When wurtzite CdSe in P63mc is calculated with LDA, the atomic volume is 27.3 Å3/atom. Experimentally, it has a volume of 28.05 Å³/atom (diffraction).

When orthorhombic AsCu3S4 (-0.8% biaxial strain in the (001) plane) is calculated with r²SCAN, the a is 7.312 Å, the b is 6.353 Å, the lattice parameter c is 6.151 Å, the density ρ is 4.577 g cm⁻³, the mean NN distance is 2.245 Å and the shortest S–neighbor distance in the first coordination shell is 2.224 Å. Measurements on AsCu3S4 (Pmn21) find a = 7.399, b = 6.428, c = 6.145 Å (single crystal, 293 K, single-crystal XRD, on the paper's own axes). Measurements on unstrained AsCu3S4 (enargite, Pmn21) find a density of 4.4 g/cm³ (specific gravity).

We ran rSCAN on Nb and found that its DOS within ~0.2 eV of E_F is 1.477 states/eV per atom and its average Fermi velocity is 5.734 10⁵ m/s.

When Si2Sn in I-4m2 (-0.75% biaxial strain in the (001) plane) is calculated with GFN1-xTB (tight binding), the energy difference ΔE with respect to the unstrained lattice is 0.826 meV atom⁻¹ and the half-trace of the in-plane stress tensor (compression negative) is -0.710 GPa.

We ran PET-OMat-S (machine-learned potential) on VCrSe2 in C2/m (-1.2% uniaxial strain along [010]) and found that its atomic volume is 17.7 Å3/atom.

We ran GGA-PBEsol on TiSiO4 in C2/m (+3% uniaxial strain along [010]) and found that its CBM effective mass is 1.24 m₀.

When CuSn3Zr5 in P63/mcm (-2% uniaxial strain along [11-20]) is calculated with PET-OMAD-S (machine-learned potential), the atomic volume is 20.3 Å3/atom.

When SSeTa in P-6m2 is calculated with PBE+D3(BJ), the atomic volume is 20.1 Å3/atom.

We ran optB88-vdW on BiS4SbSn in I-4m2 (at 3 GPa) and found that its calculated E_g is 0.00 eV.

We ran GGA-PBE on Hg2S3Zn in C2 and found that its lowest optical phonon frequency at Γ (imaginary shown as negative) is 33.82 cm⁻¹, its average ε_∞ is 6.308 and its long-wavelength index of refraction (isotropic average) is 2.512.

We ran PET-OMat-S (machine-learned potential) on CsCl-type AuLi in Pm-3m (remark: without LO-TO splitting) and found that its top zone-centre optical mode is 322 cm⁻¹.

When Mn2Ni5Pt in Pmmm is calculated with PET-OMat-S (machine-learned potential), the formation energy is -0.18 eV atom⁻¹.

When Cu2Pb in I4/mmm is calculated with EAM (force field), the lowest optical phonon frequency at Γ (imaginary shown as negative) is 73.85 cm⁻¹.

When Eu2In16Pt7 in Cmmm is calculated with PBE+U, the a is 12.32 Å, the b is 20.50 Å and the lattice parameter c is 4.547 Å.

We ran SevenNet-l3i5 (machine-learned potential) on Cs2NbO6Ta in Pmm2 and found that its atomic volume is 18.8 Å3/atom.

We ran PBE+D3(BJ) on CdI2-type HfS2 (-0.5% biaxial strain in the (0001) plane) and found that its atomic volume is 21.3 Å3/atom.

When Nb2O9SnSr3 in P-3m1 is calculated with SevenNet-l3i5 (machine-learned potential), the formation energy is -2.53 eV atom⁻¹.

We ran GGA-PBEsol on BaS3Ti in R3m and found that its density ρ is 4.278 g cm⁻³, its mean NN distance is 2.501 Å, its a is 6.752 Å, its lattice parameter c is 8.300 Å and its shortest interatomic distance involving Ti is 2.292 Å.

When CoNiSi2 in Pmm2 (+1.5% shear strain between [001] and [010]) is calculated with LDA, the net spin moment is 0.00 Bohr magnetons per atom.

When NbO6Sr2Ti in P4/mmm (+1% uniaxial strain along [001]) is calculated with GGA-PBE, the atomic volume is 12.9 Å3/atom.

We ran GW (G0W0 from PBEsol) on matlockite-type BiClO (at 2 GPa) and found that its calculated E_g (direct) is 3.793 eV. Experiment gives BiClO (P4/nmm) at ambient pressure a smallest direct gap of 3.5 eV (298 K, optical absorption).

When Ag5CuSn2 in Pmm2 (+3% uniaxial strain along [100]) is calculated with r²SCAN, the atomic volume is 18.2 Å3/atom.

We ran PBEsol+U on LuZn3PAs2 in P-6m2 (+1% uniaxial strain along [0001]) and found that its CBM effective mass is 0.10 m₀.

We ran GGA-PBEsol on an ultrathin sheet of Br3V (+1.5% biaxial strain in its plane) and found that its mean NN distance is 2.515 Å, its vertical height h between the lowest and highest atoms is 2.878 Å, its shortest V–neighbor distance in the first coordination shell is 2.515 Å and its longest V bond length in the first coordination shell is 2.515 Å.

When BaO6SrTi2 in Amm2 is calculated with GGA-PBE, the a is 3.958 Å, the b is 7.919 Å, the lattice parameter c is 8.254 Å, the density ρ is 5.349 g cm⁻³, the mean NN distance is 2.074 Å and the shortest Sr–neighbor distance in the first coordination shell is 2.689 Å.

We ran GGA-PBE on Ga2LuAlO6 in R3 and found that its a is 5.186 Å, its lattice parameter c is 13.58 Å, its density ρ is 6.889 g cm⁻³, its mean NN distance is 1.958 Å, its shortest Lu–neighbor distance in the first coordination shell is 2.148 Å and its longest Lu bond length in the first coordination shell is 2.348 Å.

We ran PET-MAD-S 1.6 (machine-learned potential) on ordered Si0.5Sn0.5 in Pmma (-2.4% biaxial strain in the (001) plane) and found that its atomic volume is 26.3 Å3/atom.

We ran GGA-PBEsol on AlN (+1.6% biaxial strain in the (11-20) plane) and found that its calculated E_g is 3.97 eV. Measurements on unstrained AlN (wurtzite, P63mc) find a band gap of 6.28 eV (300 K).

When CuLaOTe in P4/nmm is calculated with GGA-PBEsol, the formation energy is -1.94 eV atom⁻¹.

We ran GGA-PBEsol on Ag3Cu3SbSn in Pmm2 and found that its atomic volume is 16.4 Å3/atom.

We ran PET-MAD-S 1.6+D3(BJ) (machine-learned potential) on tetragonal Ru2Si3 (-3% uniaxial strain along [001]) and found that its atomic volume is 13.3 Å3/atom. Experimentally, unstrained Ru2Si3 (P-4c2) has a volume of 13.47 Å³/atom (diffraction).

We ran r²SCAN on PbSrPt2O6 in P-6m2 (remark: doubtful) and found that its CBM effective mass is 0.75 m₀.